{"formula": "BaRh2As", "sg": "R-3m", "xc": "r2SCAN+rVV10", "formation energy from the elements [eV per atom]": -0.63}
{"formula": "Li3AgAu2At6", "sg": "#157", "xc": "r2SCAN meta-GGA", "formation energy from the elements [eV per atom]": -0.76}
{"formula": "Tl4SiGe3P4", "sg": "Cm", "xc": "r2SCAN meta-GGA", "atomic volume [Å³ per atom]": 25.7}
{"formula": "TlPbGaH6", "sg": "#156", "xc": "r2SCAN meta-GGA", "remark": "doubtful", "lowest optical-branch frequency at the BZ center (negative for an imaginary mode) [1/cm]": -75.95}
{"formula": "NaAg2GaCl6", "sg": "#146", "xc": "HSE06 hybrid DFT", "remark": "without LO-TO splitting", "highest optical phonon frequency at Γ [1/cm]": 285}
{"formula": "TaWMoN3", "sg": "#146", "xc": "r2SCAN meta-GGA", "formation energy from the elements [eV per atom]": -0.64}
{"formula": "ordered Sr2.5Ca0.5Ag2Hg", "sg": "#12", "xc": "HSE03", "computed band gap [eV]": 0.00}
{"formula": "ordered SrZn2In0.5Ga0.5Ge", "sg": "#38", "xc": "GGA-PBEsol", "remark": "without LO-TO splitting", "highest optical phonon frequency at Γ [1/cm]": 230}
{"formula": "BiPSe2I2", "sg": "#6", "xc": "rVV10", "atomic volume [Å³ per atom]": 33.1}
{"formula": "CaRhO6I", "sg": "#149", "xc": "DFT-LDA", "electron band mass [m0]": 0.95}
{"formula": "Mn2F3I", "sg": "Cm", "xc": "r2SCAN+D3(BJ)", "remark": "not the ground state", "net spin moment [μB per atom]": 1.67}
{"formula": "HfMo5", "sg": "P4/mmm", "xc": "vdW-DF-cx", "atomic volume [Å³ per atom]": 16.1}
{"formula": "ε-Fe", "case": "+1.5% (11-20) biaxial strain", "lab value": "unstrained Fe (Im-3m): volume 11.78 Å³/atom (298 K, diffraction)", "xc": "HSE06 hybrid DFT", "atomic volume [Å³ per atom]": 9.8}
{"formula": "Zr6AlSn", "sg": "P4/mmm", "xc": "BEEF-vdW", "electronic density of states near the Fermi level (within about 0.2 eV) [states/eV per atom]": 0.925}
{"formula": "YPt2Ag3", "sg": "Imm2", "xc": "r2SCAN meta-GGA", "formation energy from the elements [eV per atom]": -0.50}
{"formula": "Al2ScZn", "sg": "#216", "xc": "GGA-PBEsol", "remark": "doubtful", "mean carrier speed at the Fermi energy [10⁵ m/s]": 6.026}
{"formula": "Ca2Rh3Ni", "sg": "#166", "xc": "GGA-PBEsol", "formation energy from the elements [eV per atom]": -0.35}
{"formula": "PdSeO3", "sg": "#11", "case": "-0.8% (001) biaxial strain", "xc": "rVV10", "computed minimum direct band gap [eV]": 1.308}
{"formula": "CoFCl", "sg": "#11", "xc": "DFT-LDA", "net spin moment [μB per atom]": 1.00}
{"formula": "MgSiS3", "sg": "#148", "xc": "rVV10", "formation energy from the elements [eV per atom]": -0.94}
{"formula": "WZ InP", "case": "under +4.5% shear between [11-20] and [0001]", "lab value": "InP (F-43m): highest zone-centre phonon 304 cm⁻¹ (at room temperature, by Raman scattering, on a single crystal)", "xc": "GGA-PBEsol", "remark": "without LO-TO splitting", "highest optical phonon frequency at Γ [1/cm]": 328}
{"formula": "Ga2B4As3Sb3", "sg": "#156", "case": "+2% (0001) biaxial strain", "xc": "GGA-PBEsol", "lowest optical-branch frequency at the BZ center (negative for an imaginary mode) [1/cm]": 47.56}
{"formula": "Zr2Ti3Ir", "sg": "#166", "xc": "HSE06 hybrid DFT", "electronic density of states near the Fermi level (within about 0.2 eV) [states/eV per atom]": 0.947, "Hill-averaged shear modulus GH [GPa]": 57.82, "polycrystalline Young's modulus (Hill) [GPa]": 153.1, "C11 [GPa]": 228.8, "C12 [GPa]": 86.49, "C13 [GPa]": 110.1}
{"formula": "wurtsalt ZnZrN2", "case": "(0001) plane strained biaxially by +3%, remaining dimensions unchanged", "xc": "GGA-PBEsol", "E_strain [meV atom⁻¹]": 30.19, "average in-plane stress (tensile positive) [GPa]": 13.09}